{"compound": "ordered AgAlSe1.5Te0.5", "space_group": "C2, monoclinic", "system": "biaxial ε∥ = -1%, (001) plane", "method": "HSE06", "calculated band gap [eV]": 2.22}
{"compound": "Ti2InN", "space_group": "R3m, rhombohedral", "system": "at the lattice parameters of Hf2InN", "method": "HSE06", "calculated band gap [eV]": 0.00, "measured": "unstrained Ti2InN (Cr2AlC type, P63/mmc): band gap 0 eV (a metal, no gap)"}
{"compound": "ordered Zn0.25Cd0.75Te", "space_group": "I-42m, tetragonal", "method": "PBEsol", "calculated band gap [eV]": 0.75}
{"compound": "ordered RaSr0.5Ca0.5Br4", "space_group": "C2/m, monoclinic", "system": "uniaxial strain ε = +2% along [010]", "method": "HISS", "calculated band gap [eV]": 5.60}
{"compound": "Al4N3P", "space_group": "Pm", "system": "+1.5% biaxial strain in the (001) plane", "method": "r2SCAN", "calculated band gap [eV]": 1.08}
{"compound": "GeSi5", "space_group": "Imm2", "system": "+3% uniaxial strain along [001], other dimensions held", "method": "r2SCAN", "calculated band gap [eV]": 0.63}
{"compound": "Ba2RuRhGe2", "space_group": "P-4m2", "method": "r2SCAN", "remark": "doubtful: it relaxed to a cell whose proportions differ from the given one's by over 8%", "calculated band gap [eV]": 0.00}
{"compound": "ordered NbSi0.5Ge0.5Se", "space_group": "P-4m2, tetragonal", "method": "PBEsol+DMFT", "calculated band gap [eV]": 0.00}
{"compound": "MgTiZn6", "space_group": "P4/mmm, tetragonal", "method": "HSE06", "calculated band gap [eV]": 0.00}
{"compound": "ordered Zn0.5Hg0.5Se", "space_group": "P3m1, trigonal", "system": "at the lattice parameters of CdHgSe2", "method": "HSE06", "calculated band gap [eV]": 0.43}
{"compound": "Ti2ZnN", "space_group": "P63/mmc", "method": "LDA", "calculated band gap [eV]": 0.00}
{"compound": "Y4RuZn3", "space_group": "P4/mmm", "system": "on the lattice of Y4RuCu3", "method": "HSE06", "calculated band gap [eV]": 0.00}
{"compound": "ordered Ta0.25Nb0.75VAl", "space_group": "Pmm2, orthorhombic", "system": "+1% biaxial strain parallel to (001), zero out-of-plane strain", "method": "r²SCAN+SOC", "calculated band gap [eV]": 0.00}
{"compound": "NbAgCu4", "space_group": "F-43m, cubic", "method": "optB88-vdW", "calculated band gap [eV]": 0.00}
{"compound": "ordered Fe3Sn0.5Si0.5", "space_group": "P4/mmm, tetragonal", "method": "PBEsol+DMFT", "calculated band gap [eV]": 0.00}
{"compound": "CsAg2RhF6", "space_group": "R-3, rhombohedral", "system": "uniaxial strain ε = +1.6% along [11-20]", "method": "HSE06", "calculated band gap [eV]": 3.91}
{"compound": "Sn2Pb3Si3", "space_group": "Cmm2", "system": "-0.5% biaxial strain in the (001) plane", "method": "HSE06", "calculated band gap [eV]": 0.00}
{"compound": "CsRbSn2O3", "space_group": "R-3m, rhombohedral", "method": "HSE06", "calculated band gap [eV]": 1.83}
{"compound": "V2Cu3Ir3", "space_group": "P-6m2, hexagonal", "system": "at the lattice parameters of V2Ru3Ir3", "method": "HSE12s", "calculated band gap [eV]": 0.00}
{"compound": "Ga2SeTe2", "space_group": "Cc", "system": "-1.5% biaxial strain in the (010) plane", "method": "TASK", "calculated band gap [eV]": 2.00, "measured": "unstrained Ga2SeTe2 (defect zincblende with ordered vacancy planes, F-43m): band gap 1.22 eV (optical transmission and reflectance)"}
{"compound": "CsK2ScP2O8", "space_group": "P-3m1, trigonal", "system": "uniaxial strain ε = +2.4% along [11-20]", "method": "HSEsol", "calculated band gap [eV]": 6.04}
{"compound": "Cu2GeTe3", "space_group": "Imm2", "system": "+2% biaxial strain in the (010) plane, other dimensions held", "method": "HSE06", "calculated band gap [eV]": 0.00}
{"compound": "Ge5Si2C", "space_group": "Cmm2, orthorhombic", "system": "under 4 GPa pressure", "method": "r2SCAN", "calculated band gap [eV]": 0.00}
{"compound": "BaCu2O2", "space_group": "I41/amd", "system": "+4.5% shear strain between [001] and [100]", "method": "DSH+SOC", "calculated band gap [eV]": 3.38}